Simulation summary

- trigonal InNO4 (P3121): MACE-MPA-0 (machine-learned potential) volume per atom 11 Å³/atom
- tetragonal ordered Al0.75Ga0.25Se (I422), pressure: 3 GPa: PBEsol lattice parameter along the a axis 7.398 Å, unit-cell edge length c 6.016 Å, calculated density 4.706 g/cc, nearest-neighbor distance averaged over all atoms 2.549 Å, average Se-site bond length (2 nearest neighbors) 2.396 Å
- BiAgCl4, two-dimensional (2D) nanosheet, with the lattice vectors of NaBiCl4: RPBE+D3 calculated minimum vertical band gap 1.683 eV
- cubic Cu3Ru5 (Im-3m): SevenNet-l3i5 (machine-learned potential) lowest Γ-point phonon frequency excluding acoustic modes (imaginary reported as negative) -96.50 cm⁻¹
- B20 CoSi, (001) plane strained biaxially by +3.6%, remaining dimensions unchanged: GFN1-xTB (tight binding) lowest Γ-point phonon frequency excluding acoustic modes (imaginary reported as negative) 139.4 cm⁻¹
- YHg (Fm-3m): PET-OMat-S (machine-learned potential) formation energy -0.3 eV/atom
- Si3C (R3m), -3% uniaxial strain along [0001], other dimensions held: PBE DOS near EF (about ±0.2 eV) 0.172 states/eV per atom, avg. Fermi velocity vF 6.120 10⁵ m/s, tension-positive uniaxial stress -10.00 GPa
- cubic Ni (Fm-3m), -2.25% axial strain along [110] at fixed cross-section: PBEsol DOS near EF (about ±0.2 eV) 1.581 states/eV per atom, avg. Fermi velocity vF 2.980 10⁵ m/s, spin polarization near the Fermi level -78.92 %, maximum site-projected spin moment 0.685 Bohr magnetons, E_strain 7.237 meV/atom, tension-positive uniaxial stress -10.19 GPa [measured: unstrained Ni (Fm-3m): ordered moment = 0.62 μB (for Ni, neutron scattering)]